Computed values

manganese ruthenium bromide (MnRuBr6) (C2/m, #12) was studied in HSEsol, where its largest atomic spin magnetic moment equals 4.523 Bohr magnetons.

Within sX-LDA, Hf2VSSe5 (P3m1, #156) is found to have a largest atomic spin magnetic moment of 2.130 Bohr magnetons.

Within HSE06, Ni2SbAsO8 (Imm2, #44) is found to have a largest atomic spin magnetic moment of 1.086 Bohr magnetons.

As measured, unstrained NiMoO4 (C2/m) has an ordered moment of 1.62 μB (for Ni, 1.5 K, neutron powder diffraction). Within r2SCAN, wolframite-type NiMoO4 (P2/c) (-3% biaxial strain in the (001) plane) is found to have a largest atomic spin magnetic moment of 1.606 Bohr magnetons, a strain energy Es of 18.53 meV/atom and a ⟨σ∥⟩ (tension positive) of -9.407 GPa.

CrSiO3 (Pmma, #51) (UUD spin structure) was studied in LDA (remark: doubtful: it relaxed to a cell whose proportions differ from the given one's by over 8%), where its largest atomic spin magnetic moment equals 3.498 Bohr magnetons and its energy relative to the ferromagnetically initialized state equals -98.48 meV per Cr atom.

In experiments on unstrained MnB2 (P6/mmm), the ordered moment is 2.6 μB (for Mn, 77 K). AlB2-type manganese diboride (P6/mmm, #191) (+1.12% shear, axes [1-100] and [0001]) was studied in HSE06 (remark: doubtful: the result may have an error that comes from the set-up or the analysis), where its largest atomic spin magnetic moment equals 3.463 Bohr magnetons.

rubidium uranium bromide (Rb2UBr6) (Fm-3m, #225) was studied in rVV10+U, where its largest atomic spin magnetic moment equals 2.007 Bohr magnetons.

the Mg-Fe-Sn compound MgFeSn (P4/nmm, #129) (AFM ↑↓↑↓) was studied in TM, where its largest atomic spin magnetic moment equals 2.334 Bohr magnetons and its energy relative to the FM-initialized state equals 164.1 meV per Fe atom.

the Ti-Ru compound Ti3Ru (Fm-3m, #225) was studied in HSE06 (remark: doubtful), where its largest atomic spin magnetic moment equals 1.375 Bohr magnetons.

Within r2SCAN+rVV10, barium iridium platinum oxide (BaIrPtO6) (P312, #149) is found to have a largest atomic spin magnetic moment of 1.375 Bohr magnetons.

Ac2CrAlO6 (P4/mmm) was studied in WC+U (remark: not the ground state), where its largest atomic spin magnetic moment equals 2.535 Bohr magnetons.

the Fe-Pd-Cu compound FePd2Cu (I4/mmm, #139) (AFM ↑↓↑↓) was studied in LDA, where its largest atomic spin magnetic moment equals 2.973 Bohr magnetons and its energy relative to the FM-initialized state equals 145.7 meV per Fe atom.

LuVNO (P4/mmm) was studied in PBEsol, where its largest atomic spin magnetic moment equals 2.091 Bohr magnetons.

Within r2SCAN, strontium lutetium iron oxide (Sr2LuFeO6) (Fm-3m, #225) (-2% (001) biaxial strain) (remark: not the ground state) is found to have a largest atomic spin magnetic moment of 2.530 Bohr magnetons, a strain energy Es of 12.37 meV/atom and a ⟨σ∥⟩ (tension positive) of -7.859 GPa.

Within LDA, ZnRhF6 (P3) is found to have a largest atomic spin magnetic moment of 0.802 Bohr magnetons.

Within TPSSh, MgVI4 (C2/m) (spins up-up-down) is found to have a largest atomic spin magnetic moment of 2.626 Bohr magnetons and a relative energy (FM start = 0) of 4.786 meV per V atom.

Within HSE06, RaMoF6 (R-3m) (-1% biaxial strain in the (11-20) plane) is found to have a largest atomic spin magnetic moment of 1.727 Bohr magnetons.

lanthanum chromium selenide (LaCrSe3) (R-3, #148) was studied in r2SCAN+rVV10, where its largest atomic spin magnetic moment equals 3.107 Bohr magnetons.

Within PBEsol+SOC, K2FeSe2O6 (R-3m, #166) is found to have a largest atomic spin magnetic moment of 3.559 Bohr magnetons and a maximum absolute m_orb over all atomic sites of 0.079 Bohr magnetons.

CoGeF4 (C2/c) (at 3 GPa) was studied in LDA, where its largest atomic spin magnetic moment equals 2.720 Bohr magnetons.

C8H28F6N2O4V2 (P-1) (at 2 GPa) was studied in DD-r2SCANH, where its largest atomic spin magnetic moment equals 1.097 Bohr magnetons.

Within PBEsol, sodium terbium selenide (NaTbSe2) (R-3m, #166) (-3% (11-20) biaxial strain) is found to have a largest atomic spin magnetic moment of 5.759 Bohr magnetons, a strain energy Es of 12.66 meV/atom and a ⟨σ∥⟩ (tension positive) of -2.758 GPa.

Within PBEsol, manganese iron silicide (MnFe3Si4) (R3, #146) (+0.8% (0001) biaxial strain) (remark: doubtful: the smearing may have much effect on the result) is found to have a largest atomic spin magnetic moment of 0.534 Bohr magnetons.

Within HSE06, sodium gadolinium ruthenium hydride (NaGdRuH6) (F-43m, #216) is found to have a largest atomic spin magnetic moment of 6.878 Bohr magnetons.